Formula, Symmetry, System, Functional, Remark, Result, experiment
monoclinic gallium aluminum oxide (Ga3AlO6), No. 10, -, r²SCAN, -, D_calc 5.42 g cm⁻³; E_compound − E_competing phases 3 meV atom⁻¹; crystal binding energy relative to isolated atoms 5.30 eV per atom, -
trigonal cesium iron tungsten oxide (CsFe3W2O11), No. 150, -, r2SCAN+U, -, magnetic moment 0.00 Bohr magnetons per atom, -
SrCu3SbO5, P2221, -, r²SCAN, -, heat of formation -1.44 eV per atom, -
Nb2Fe3Ru, P63/mmc, -, r²SCAN, -, atomic volume 14.1 Å³ per atom, -
orthorhombic copper iron oxide (CuFeO2), No. 33, -, r2SCAN+U, -, D_calc 5.27 g cm⁻³; E_compound − E_competing phases 101 meV atom⁻¹, "CuFeO2 (delafossite, R-3m): density = 5.52 g/cm³ (synthetic)"
orthorhombic calcium thorium telluride (Ca2ThTe4), No. 65, -, r²SCAN, -, D_calc 5.23 g cm⁻³; E_compound − E_competing phases 13 meV atom⁻¹; crystal binding energy relative to isolated atoms 4.44 eV per atom, -
tetragonal palladium boride (PdB3), No. 123, -, r²SCAN, -, D_calc 5.75 g cm⁻³; E_compound − E_competing phases 364 meV atom⁻¹; crystal binding energy relative to isolated atoms 5.41 eV per atom; DOS at E_F 0.53 per eV per atom, -
BiRuO3F, Cc, -, r²SCAN, -, shear modulus G 55 GPa; modulus of elasticity 137 GPa, -
Tc5RuSb, P21/m, -, r²SCAN, -, D_calc 10.57 g cm⁻³; E_compound − E_competing phases 86 meV atom⁻¹; crystal binding energy relative to isolated atoms 5.72 eV per atom; DOS at E_F 0.81 per eV per atom, -
monoclinic manganese iron silicide (MnFeSi2), No. 4, (101) surface, r²SCAN, -, γ_surf 1.75 J m-2, -
orthorhombic strontium molybdenum oxide (Sr2Mo2O5), No. 65, -, r²SCAN, -, atomic volume 13.1 Å³ per atom, -
orthorhombic lanthanum iron cobalt germanide (La2Fe3CoGe4), No. 21, -, r²SCAN, the magnetic order is undecided, highest magnetic moment on any atom 2.74 μ_B; volume magnetization μ_0M 0.00 T; magnitude of the spin polarisation P at the Fermi energy 0.00 %; energy advantage of parallel spin alignment over the best alternative arrangement -41 meV per magnetic atom, -
orthorhombic Cl1 Fe1 O1, No. 29, -, r2SCAN+U+rVV10, -, atomic volume 20.0 Å³ per atom, Cl1 Fe1 O1 (Pmmn): volume = 16.47 Å³/atom (diffraction)
MgNiGe3As4, P-1, -, r2SCAN+rVV10, -, heat of formation -0.17 eV per atom, -
tetragonal tin oxide (Sn3O4), No. 135, -, r2SCAN+rVV10, -, shear modulus G 17 GPa; modulus of elasticity 48 GPa, -
trigonal cesium thallium iron oxide (CsTl2Fe3O6), No. 150, -, r2SCAN+rVV10, -, shear modulus G 25 GPa; modulus of elasticity 67 GPa, -